Calculated properties

r2SCAN run on GaAl4PAs4 (R3m), -1% biaxial strain in the (0001) plane (remark: without LO-TO splitting) finished: top zone-centre optical mode = 446 cm⁻¹
PET-MAD-S 1.6 (machine-learned potential) run on AgInSTe (No. 24) (remark: without LO-TO splitting) finished: top zone-centre optical mode = 287 cm⁻¹
WC run on CaCdAsI (No. 25), on the lattice of CaMgAsI (remark: without LO-TO splitting) finished: top zone-centre optical mode = 258 cm⁻¹
SevenNet-l3i5 (machine-learned potential) run on titanium niobium nitride Ti3NbN4 (No. 123) (remark: without LO-TO splitting) finished: top zone-centre optical mode = 556 cm⁻¹
MACE-MPA-0+D3(BJ) (machine-learned potential) run on Sb4S3Te3 (No. 12) (remark: without LO-TO splitting) finished: top zone-centre optical mode = 238 cm⁻¹
PBE run on AuAgCd2 intermetallic (No. 225) (remark: without LO-TO splitting) finished: top zone-centre optical mode = 118 cm⁻¹
PET-OMAD-S (machine-learned potential) run on Ta2ZrN3 (P-62m), on the lattice of Ta2NbN3 (remark: without LO-TO splitting) finished: top zone-centre optical mode = 759 cm⁻¹
GFN1-xTB (tight binding) run on gallium aluminum arsenide Ga3AlAs4 (No. 8), -1% biaxial strain in the (001) plane (remark: without LO-TO splitting) finished: top zone-centre optical mode = 333 cm⁻¹
PBEsol run on MoSTe, nanosheet (remark: without LO-TO splitting) finished: top zone-centre optical mode = 417 cm⁻¹
PET-MAD-S 1.6 (machine-learned potential) run on cesium palladium gold fluoride Cs2PdAuF6 (No. 225) (remark: without LO-TO splitting) finished: top zone-centre optical mode = 428 cm⁻¹
PBEsol run on Y2BiO2 (I4/mmm) (remark: without LO-TO splitting) finished: top zone-centre optical mode = 535 cm⁻¹
PET-OMat-S (machine-learned potential) run on molybdenum aluminum selenide Mo4AlSe8 (No. 160) (remark: doubtful; without LO-TO splitting) finished: top zone-centre optical mode = 348 cm⁻¹
PBE run on alpha-GeTe (No. 160), +1.5% uniaxial strain along [11-20] (remark: without LO-TO splitting) finished: top zone-centre optical mode = 132 cm⁻¹; vs lab value: unstrained GeTe (R3m): highest zone-centre phonon = 123 cm⁻¹ (Raman)
PET-OMat-S (machine-learned potential) run on silver copper gallium antimonide Ag3Cu3GaSb (No. 160) (remark: without LO-TO splitting) finished: top zone-centre optical mode = 179 cm⁻¹
optB88-vdW run on rocksalt VC, at 5 GPa (remark: without LO-TO splitting) finished: top zone-centre optical mode = 548 cm⁻¹
GFN1-xTB (tight binding) run on niobium selenide NbSe2, nanosheet, +1% biaxial strain in its plane (remark: without LO-TO splitting) finished: top zone-centre optical mode = 257 cm⁻¹
PET-MAD-S 1.6 (machine-learned potential) run on CdAlS2F (No. 123) (remark: without LO-TO splitting) finished: top zone-centre optical mode = 626 cm⁻¹
LDA run on BiSb3S6 (No. 160) (remark: without LO-TO splitting) finished: top zone-centre optical mode = 284 cm⁻¹
PBEsol run on niobium phosphide NbP (No. 109), +0.5% biaxial strain in the (001) plane (remark: without LO-TO splitting) finished: top zone-centre optical mode = 389 cm⁻¹; vs lab value: unstrained NbP (I41md): highest zone-centre phonon = 391 cm⁻¹ (single crystal, Raman at room temperature)
r2SCAN+D3(BJ) run on zincblende AlP (No. 216), at 1.5 GPa (remark: without LO-TO splitting) finished: top zone-centre optical mode = 454 cm⁻¹; vs lab value: AlP (zincblende, F-43m) at ambient pressure: zone-centre TO phonon = 54.5 meV
PBE run on Zr3Si3N8 (P-6) (remark: without LO-TO splitting) finished: top zone-centre optical mode = 932 cm⁻¹
SevenNet-0 (machine-learned potential) run on GaBAs2 (R3m) (remark: without LO-TO splitting) finished: top zone-centre optical mode = 534 cm⁻¹
SevenNet-l3i5 (machine-learned potential) run on rubidium sodium lead iodide RbNaPb2I6 (No. 123) (remark: without LO-TO splitting) finished: top zone-centre optical mode = 126 cm⁻¹
PBE+D3 run on Hg2SeTe (No. 160) (remark: without LO-TO splitting) finished: top zone-centre optical mode = 161 cm⁻¹